Computed values

Formula; Symmetry; Case; Functional; Remark; Result; experiment
ordered AlP₀.₂₅As₀.₇₅; Pmm2; (001) biaxial strain, ε = +3%; HSE06@PBE; -; theoretical E_g 1.79 eV; -
Th₂CeO₆; Immm; ε_[001] = +0.8%, uniaxial; r²SCAN; -; "length of lattice vector a 3.911 Å; cell parameter along the b axis 5.542 Å; c-axis length 11.87 Å; theoretical density 9.041 g/cc; average nearest-neighbor distance 2.390 Å; smallest first-neighbour distance of cerium 2.383 Å"; -
Li₅NiOF₅; P4/mmm; -; r²SCAN; -; highest spin moment of any atom 1.630 μB; -
fcc Ir; Fm-3m; -; WC; -; volume 14.2 Å³ per atom; volume = 14.15 Å³/atom (diffraction)
GaAlN2; P3m1; +1% biaxial strain in the (0001) plane; PBEsol; -; "length of lattice vector a 3.178 Å; c-axis length 5.070 Å; theoretical density 4.672 g/cc; average nearest-neighbor distance 1.916 Å; smallest first-neighbour distance of aluminum 1.901 Å; longest Al–neighbour distance in the first coordination sphere 1.918 Å"; -
HfZrO4; P21/c; +3% biaxial strain in the (001) plane; PBEsol; doubtful; strain energy per atom 22.30 meV atom⁻¹; -
Ga₂NAs; R3m; -; PBEsol; -; volume 16.7 Å³ per atom; -
zinc-blende Si₀.₅Ge₀.₅; -; P = 4 GPa; GFN1-xTB (tight binding); -; volume 22.1 Å³ per atom; -
AlIn₅N₆; P31m; -; HSE06@PBE; -; theoretical smallest valence-to-conduction band gap at the same k-point 1.051 eV; -
Zr3SnS8; Imm2; on the lattice of Mo3SnS8; optB86b-vdW; -; average DOS within approximately ±0.4 eV of the Fermi level 0.298 states/eV per atom; -
wurtzite BeS; P63mc; -; PBEsol; -; theoretical E_g 3.45 eV; BeS (F-43m): band gap = 5.5 eV
Ba₂ZrSnO₆; P4/mmm; P4/mmm-type order, 67% pairs of dissimilar atoms; PBEsol; -; theoretical E_g 3.22 eV; BaZr0.5Sn0.5O3 (alloy, Pm-3m): band gap = 4.2 eV (UV-vis diffuse reflectance at room temperature)
Sr₂HfSnO₆; I4/m; P = 6 GPa; PET-OMat-S (machine-learned potential); -; volume 13.3 Å³ per atom; -
ordered Ga₀.₇₅Al₀.₂₅N; Pm; ε_[010] = -1.2%, uniaxial; PET-OMAD-S+D3(BJ) (machine-learned potential); -; volume 10.9 Å³ per atom; -
AgAl; Cmmm; P = 5 GPa; LDA; -; volume 15.3 Å³ per atom; AgAl (R-3m) at ambient pressure: volume = 17.18 Å³/atom (diffraction)
In₂GaAs₃; I4̄m2; -; MACE-MPA-0 (machine-learned potential); -; volume 27.8 Å³ per atom; -